CuCa2PBr2 [P6_3/mmc, no. 194] / DFT-HSE06 / calculated energy gap 1.81 eV
AsCl5 [Pmmn] / DFT-HSE06 / calculated lowest direct bandgap 2.39 eV
CaCl2O4 [C2, no. 5] / DFT-r2SCAN / average volume per atom 17.2 A^3/atom [lab value: CaCl2O4 (Ccce): volume = 14.84 Å³/atom (293 K, diffraction)]
Cd2SiS4 [I-42m, no. 121] / DD-r2SCANH with spin-orbit coupling / bandgap difference (lowest direct − fundamental, DD-r2SCANH) 0.40 eV